DFT results

Pt₃Ir₂Co in #65 | MACE-MPA-0 (machine-learned potential) | volume: 15 Å³/atom
ZrNiSi in #44 | DFT (PBEsol) | volume: 15 Å³/atom
Hf₂Ir in #139 | r2SCAN meta-GGA | volume: 19 Å³/atom
Ba₃In₂As₄ in #12 | HSE06 hybrid DFT | volume: 32 Å³/atom
SrNi₄P₂ in #136 | PET-OMat-S (machine-learned potential) | volume: 14 Å³/atom
Na3Ba2SrAsSb2 in Amm2 | MS0 | volume: 33 Å³/atom
Mg₂Hf₂Ti in #139 | DFT (PBEsol) | volume: 21 Å³/atom
L21 HfPd₂Al | PET-OMAD-S (machine-learned potential) | volume: 16 Å³/atom
TaSn2 in P6422 | PET-MAD-S 1.6 (machine-learned potential) | volume: 21 Å³/atom; vs experimental value: TaSn2 (Fddd): volume 22.04 Å³/atom (diffraction)
Mn₈Si in #139 | vdW-DF2 | volume: 11 Å³/atom
CrPdP in #189 | r2SCAN meta-GGA | volume: 14 Å³/atom
Pd₃Sn₄ in #12 | PET-OMAD-S (machine-learned potential) | volume: 21 Å³/atom
SrSeO₄ in #63 | r2SCAN+D3(BJ)-ATM | volume: 16 Å³/atom; vs experimental value: SrSeO4 (P21/c): volume 14.52 Å³/atom (diffraction)
La₂Pd₄Zn₃Hg in #21 | BEEF-vdW | volume: 21 Å³/atom
RhPdBi₄ in #123 | r2SCAN+SOC | volume: 26 Å³/atom
SrSbS2I in P21/m | SevenNet-0 (machine-learned potential) | volume: 35 Å³/atom
RbCdBiBr6 in P312 | DFT-LDA (remark: doubtful: it relaxed to a cell whose proportions differ from the given one's by over 8%) | volume: 35 Å³/atom
Ni12ZnGe3 in Im-3m | MACE-MPA-0 (machine-learned potential) | volume: 11 Å³/atom
Rb₃TaS₂Se₂ in #42 | DFT (PBEsol) | volume: 33 Å³/atom
CdCl₂ in #43 | HSE06 hybrid DFT (remark: doubtful: it relaxed to a cell whose proportions differ from the given one's by over 8%) | volume: 36 Å³/atom; vs experimental value: CdCl2 (R-3m): volume 24.94 Å³/atom (diffraction)
FePt₂Zn in #123 | SevenNet-0 (machine-learned potential) | volume: 14 Å³/atom
Ge₂Te₃ in #162 | r2SCAN+rVV10 | volume: 30 Å³/atom
Ba₂GeO₄ in #40 | SevenNet-0 (machine-learned potential) | volume: 19 Å³/atom
NbSn2PtS8 in P2/m | r2SCAN+D3(BJ) | volume: 22 Å³/atom